Calculated properties

Within r2SCAN+rVV10, tetragonal BaAg2O2 (space group I4_1/amd) is found to have a volume of 18 Å³ per atom.

orthorhombic silyl bromide (space group Cmc2_1) (under 3 GPa) was studied in MACE-MPA-0+D3(BJ) (machine-learned potential), where its volume equals 14 Å³ per atom.

Within rMS-RPBEl, dhcp palladium (space group P6_3/mmc) (uniaxial [11-20] strain of -1.6%) is found to have a volume of 15 Å³ per atom. Measurements on unstrained Pd (Fm-3m) find a volume of 14.75 Å³/atom (diffraction).

Within r2SCAN meta-GGA, Z phase (TaCrN) (ε_biax = -0.5% in the (100) plane) is found to have a volume of 11 Å³ per atom.

rutile stannic oxide (ε_biax = -2% in the (110) plane) was studied in PET-OMat-S+D3(BJ) (machine-learned potential), where its volume equals 12 Å³ per atom. In the lab, unstrained SnO2 (P42/mnm) shows a volume of 11.91 Å³/atom (diffraction).

tetragonal CdZn3Se4 (space group P-4m2) was studied in PET-OMat-S+D3(BJ) (machine-learned potential), where its volume equals 24 Å³ per atom.

tetragonal Hf2Ti2AsSb (space group I4mm) was studied in DFT (PBEsol), where its volume equals 18 Å³ per atom.

monoclinic In2Ga2AsP2Sb (space group P2) (ε_biax = -2% in the (100) plane) was studied in DFT (PBEsol), where its volume equals 25 Å³ per atom.

PbAl2S4 (space group I422) was studied in optB88-vdW, where its volume equals 24 Å³ per atom.

Within DFT (PBEsol), D022 niobium trialuminide (space group I4/mmm) is found to have a volume of 16 Å³ per atom.

Within DFT (PBEsol), SrAgSCl (space group P4/nmm) is found to have a volume of 22 Å³ per atom.

monoclinic AgBrCl (space group P2_1/m) was studied in vdW-DF-cx, where its volume equals 25 Å³ per atom.

Within PET-MAD-S 1.6 (machine-learned potential), trigonal Hg6S5Se (space group P3m1) is found to have a volume of 27 Å³ per atom.

rhombohedral caesium niobate (space group R3m) was studied in r2SCAN meta-GGA, where its volume equals 15 Å³ per atom. As measured, CsNbO3 (P21/c) has a volume of 18.67 Å³/atom (diffraction).

monoclinic SbSAt (space group P2_1/m) was studied in LDA+SOC, where its volume equals 32 Å³ per atom.

Within r2SCAN meta-GGA, trigonal Ni2In2Ge (space group P-3m1) is found to have a volume of 16 Å³ per atom.

CdHg2Cu2Te5 (space group R3m) was studied in PET-OMAD-S (machine-learned potential), where its volume equals 30 Å³ per atom.

LaReSi2 (space group Cmcm) was studied in HSE12s, where its volume equals 19 Å³ per atom.

Within r2SCAN meta-GGA, tetragonal Fe2Pd3Zn (space group P4/mmm) is found to have a volume of 14 Å³ per atom.

orthorhombic TiCu5 (space group Cmmm) was studied in DFT (PBEsol), where its volume equals 12 Å³ per atom.

rhombohedral LaAuO3 (space group R-3c) was studied in vdW-DF, where its volume equals 15 Å³ per atom. As measured, LaAuO3 (Pbcm) has a volume of 15.02 Å³/atom (diffraction).

Within PET-OMat-S+D3(BJ) (machine-learned potential), tetragonal Cd2ZnSeTe2 (space group I-4m2) is found to have a volume of 30 Å³ per atom.

orthorhombic BaSrHf2O6 (space group Imm2) was studied in HSE06 hybrid DFT, where its volume equals 14 Å³ per atom.

monoclinic Al4N3P (space group Cm) was studied in r2SCAN meta-GGA, where its volume equals 13 Å³ per atom.

Within TPSS, InAl2P3 (space group I-4m2) is found to have a volume of 22 Å³ per atom.

orthorhombic KLiCu2Br4 (space group I222) was studied in CHGNet 0.3.0 (machine-learned potential), where its volume equals 28 Å³ per atom.

orthorhombic Al6P5As (space group Pmm2) was studied in r2SCAN meta-GGA, where its volume equals 21 Å³ per atom.

tetragonal SrCa2Zn3 (space group P4/mmm) was studied in r2SCAN+SOC, where its volume equals 26 Å³ per atom.

Cd2HgMgS4 (space group Pmm2) was studied in HISS, where its volume equals 24 Å³ per atom.

Within DFT (PBEsol), trigonal Al6As5N (space group P31m) is found to have a volume of 20 Å³ per atom.

Within r2SCAN meta-GGA, RbTcF6 (space group Fm-3m) (+1% biaxial strain in the (110) plane) is found to have a volume of 26 Å³ per atom.

monoclinic Ge2SSe3 (space group Cm) (ε_biax = -1.2% in the (001) plane) was studied in HSE06+D3(BJ), where its volume equals 26 Å³ per atom.